Calculated properties

Sc2GeAt2 in R-3m, No. 166, -3% biaxial strain in the (0001) plane | r2SCAN+D3(BJ) | εzz (z normal to the (0001) plane) 1.733 %
Na2SiAsP in Ima2, No. 46 | LAK | CBM effective mass 0.66 mₑ
BiSc4Se3 in I4/mmm, No. 139 | DFT (r2SCAN) | B0 79 GPa
Li3Ni7 in C2/m, No. 12 | PBEsol+DMFT | computed band gap 0.0 eV
Zr4Pd4In2BiSb in I-4, +1% biaxial strain in the (001) plane | DFT (r2SCAN) | strain energy Es 2.489 meV per atom | average of the two in-plane principal stresses (tension taken as positive) 1.826 GPa
Sn3NiRu2La3 in P-62m, No. 189 | DFT (r2SCAN) | computed band gap 0.0 eV
PdPtSb4 in P4/mmm, No. 123 | PET-MAD-S 1.6 (machine-learned potential) | atomic volume 24 Å³/atom
A-Gd2O3 | SOGGA11 | computed band gap 3.0 eV; vs observed: Gd2O3 (cubic, Ia-3): band gap 5.4 eV
Zn4Ag4ScYSr2 in C2/m, No. 12 | r2SCAN+rVV10+SOC | electronic density of states near the Fermi level (within about 0.4 eV) 0.710 states/eV per atom
CO2-III, +0.75% biaxial strain in the (010) plane | HSE06+D3 | atomic volume 15 Å³/atom; vs observed: unstrained CO2 (Pa-3): volume 14.82 Å³/atom (150 K, diffraction)
Co3Ca2P in R-3m, No. 166 | DFT (LDA) | electronic density of states near the Fermi level (within about 0.2 eV) 1.093 states/eV per atom | spin polarisation of the electronic states near the Fermi level -32.12 % | maximum spin magnetic moment on a single atom 0.270 μ_B
Pt3GdGe in P4mm, No. 99, on the lattice of ScPt3Ge | PBEsol+SOC | computed band gap 0.0 eV
V2Zr2C3N in R-3m, No. 166, on the lattice of Ti2V2C3N | PBEsol+DMFT | highest long-lived on-site d-electron moment in the paramagnetic (PM) phase 0.142 μ_B | max. instantaneous d moment 1.716 μ_B | mass enhancement factor 1.123
Cu3Ta in P63/mmc, No. 194 | hybrid DFT (HSE06) | computed band gap 0.0 eV
PtZrGe in Pnma, No. 62, +1% biaxial strain in the (001) plane | LAK | electronic density of states near the Fermi level (within about 0.4 eV) 0.236 states/eV per atom
MgSiO3 post-perovskite in Cmcm, No. 63, -1.2% uniaxial strain along [100] | DFT (LDA) | computed band gap 5.1 eV; vs observed: unstrained MgSiO3 (enstatite, Pbca): band gap 8.8 eV (300 K, normal-incidence specular reflectance)
Fe2Co9Pd in P3m1, +2% uniaxial strain along [0001] | DFT (r2SCAN) | electronic density of states near the Fermi level (within about 0.4 eV) 0.768 states/eV per atom | spin polarisation of the electronic states near the Fermi level -65.81 % | maximum spin magnetic moment on a single atom 2.855 μ_B
Zn2Hg2CdTe5 in R3m, No. 160 | r2SCAN+D3(BJ) | CBM effective mass 0.05 mₑ
WHf2S2Se4 in P3m1, No. 156, -1.2% uniaxial strain along [1-100] | hybrid DFT (HSE06) | computed smallest direct gap 1.134 eV
Ca3SeO6 in R-3, No. 148 | DFT (LDA) | direction-averaged hole mass mh (harmonic mean) 2.079 mₑ
ZnK2GeSe4 in P4/nbm, No. 125 | SevenNet-0 (machine-learned potential) | Voigt–Reuss–Hill shear modulus 8.09 GPa | VRH-averaged elastic modulus E 21.22 GPa | stiffness matrix element C11 26.63 GPa | stiffness matrix element C12 14.32 GPa | stiffness matrix element C13 8.30 GPa | stiffness matrix element C33 59.51 GPa
tetragonal TiBaO3 in P4mm, No. 99, +5.4% shear strain between [100] and [001] | AK13 | median energy of optical transitions 6.503 eV
BiO2 in P42/mnm, started as rutile | AM05 | electronic density of states near the Fermi level (within about 0.4 eV) 0.365 states/eV per atom
NiPdFeMn in P2/m, No. 10 | DFT-PBEsol (remark: not the ground state) | min. optical phonon freq. at Γ (imag. as negative) 99.31 cm-1
RhNiCo8Ir2 in C2, No. 5 | DFT-PBEsol | electronic density of states near the Fermi level (within about 0.4 eV) 1.392 states/eV per atom | spin polarisation of the electronic states near the Fermi level -24.80 % | maximum spin magnetic moment on a single atom 1.638 μ_B
Bi2AlS4I in C2/m, -1% biaxial strain in the (001) plane | DFT (r2SCAN) | d_max from S to its first coordination shell 2.678 Å | εzz (z normal to the (001) plane) 0.954 %
In5IrHf in P4/mmm, No. 123 | DFT-PBEsol | stiffness matrix element C33 141.1 GPa | stiffness matrix element C44 31.73 GPa | Poisson's ratio (Hill) 0.349 | polycrystalline longitudinal sound velocity 3.680 km/s | isotropic aggregate VS 1.771 km/s | elastic Debye temperature θD 213.8 K
BaAg2SnSe4 in I-42m | DFT (r2SCAN) | lattice constant a 7.292 Å | unit-cell parameter c 8.529 Å | volumetric mass density 5.769 g/cm3 | ⟨dNN⟩ 2.689 Å; vs observed: BaAg2SnSe4 (orthorhombic, I222): density 5.88 g/cm³ (calculated from X-ray cell)
MgLi2C2O6 in R-3, No. 148 | DFT-PBEsol | direction-averaged hole mass mh (harmonic mean) 3.961 mₑ
Sb2TeO6 in Ccce | SevenNet-l3i5 (machine-learned potential) | formation enthalpy -1.0 eV per atom
AlPtW2Mo3Ti in Pm, No. 6 | rMS-RPBEl | electronic density of states near the Fermi level (within about 0.2 eV) 0.987 states/eV per atom
Ta2O5 in C2/m, No. 12, -2.25% biaxial strain in the (010) plane | MN15-L | CBM effective mass 0.67 mₑ